DFT results

PBE predicts that Pb2SSe [P4/mmm] has an atomic volume of 28.5 Å³/atom. PBEsol gives HfNbO4 [I-4m2] (remark: doubtful) a unit-cell parameter c of 10.15 Å. PBEsol gives PtW [No. 166] a calculated density of 20.68 g/cm3, a mean nearest-neighbour (NN) spacing of 2.773 Å, a lattice parameter along the a axis of 2.773 Å, a unit-cell parameter c of 13.71 Å and a mean distance d_avg of the 12 nearest atoms from the Pt site of 2.781 Å. PBE+D3 gives CaGeMg [No. 216] (-2% equibiaxial strain in (111)) an elastic strain energy of 5.482 meV/atom and an average in-plane stress (tensile positive) of -1.776 GPa. HSE06@PBE gives a sheet of HfPtSe2Te2 (+1.5% biaxial strain in its plane) (remark: doubtful) a CBM depth below vacuum of 4.46 eV. PBE gives AlN3ScY [No. 44] a hole effective mass (harmonic mean over directions) of 0.388 m0. rev-vdW-DF2 predicts that C5Hf8 [No. 166] (lattice parameters set to Ti8C5 values) (remark: doubtful: the average over energy may be far from the value at the Fermi level itself, and can even change the other way) has a mean density of states in a window of roughly ±0.4 eV centred on EF of 0.364 states/eV per atom. MACE-MPA-0 (machine-learned potential) predicts that Ag2BeO4Si [No. 7] has a formation enthalpy of -1.87 eV/atom. LDA gives Fe6Pd5Pt [No. 123] a mean density of states in a window of roughly ±0.4 eV centred on EF of 0.857 states/eV per atom, an electron spin polarization in an energy window around EF of -53.37 % and a largest on-site spin moment of 2.884 μ_B. LDA gives PZr [No. 194] (lattice parameters set to ZrAs values) a mean density of states in a window of roughly ±0.2 eV centred on EF of 0.311 states/eV per atom. SevenNet-l3i5 (machine-learned potential) predicts that CrN3Nb2 [No. 187] (remark: without LO-TO splitting) has a highest phonon wavenumber at q = 0 (without LO–TO splitting) of 739 cm-1. EAM (force field) predicts that CsCl-type AlFe has an atomic volume of 13.5 Å³/atom. In the lab, it shows a volume of 12.32 Å³/atom (diffraction). LDA predicts that Ga4Se3S [P3m1] has a computed band gap of 0.82 eV. r2SCAN predicts that CuMgSe2 [No. 160] has a calculated density of 4.403 g/cm3, a mean nearest-neighbour (NN) spacing of 2.438 Å, a lattice parameter along the a axis of 4.011 Å, a unit-cell parameter c of 19.96 Å and a mean distance d_avg of the 4 nearest atoms from the Mg site of 2.528 Å. PBEsol gives hexagonal Gd2O3 an atomic volume of 13.9 Å³/atom. As measured, Gd2O3 (Ia-3) has a volume of 15.80 Å³/atom (293 K, diffraction). PBE predicts that InN2Y [No. 123] (remark: doubtful) has a mean density of states in a window of roughly ±0.2 eV centred on EF of 0.036 states/eV per atom. PBE+D3(BJ) gives MgO2Zn [No. 156] (+2% equibiaxial strain in (0001)) a computed direct band gap of 1.774 eV. When MgO2Zn (alloy, P63mc) is measured, the band gap is 4.5 eV (film). r2SCAN predicts that Ca2O6TaTi [No. 123] (P = 12 GPa) has a mean density of states in a window of roughly ±0.2 eV centred on EF of 0.185 states/eV per atom. PBE gives wurtzite GeSi a formation enthalpy of 0.04 eV/atom. PBE predicts that cubic antiperovskite ClNa3O (+2% equibiaxial strain in (001)) has an orientationally averaged electronic relative permittivity εr,∞ of 2.881, a static refractive index n(0) averaged over directions of 1.697 and a birefringence Δn (ne − no) of -0.006. HSE06 gives a sheet of MnFeBr4 (+4% uniaxial strain in its plane, at right angles to a shortest lattice vector) a magnetic moment of 1.50 μB per atom. PBEsol gives CaCN2 [R-3m] (+1% biaxial strain in the (0001) plane, other dimensions held) a mean nearest-neighbour (NN) spacing of 1.543 Å, a smallest first-neighbour distance of carbon of 1.236 Å and a longest C–neighbour distance in the first coordination sphere of 1.236 Å. LDA gives CSeSi2Te5 [No. 156] (remark: doubtful) a mean density of states in a window of roughly ±0.2 eV centred on EF of 0.156 states/eV per atom. PBE+D3(BJ) gives In8SSe6Te [No. 160] (-3% equibiaxial strain in (0001)) a hole effective mass (harmonic mean over directions) of 0.241 m0, an elastic strain energy of 13.25 meV/atom and an average in-plane stress (tensile positive) of -2.488 GPa.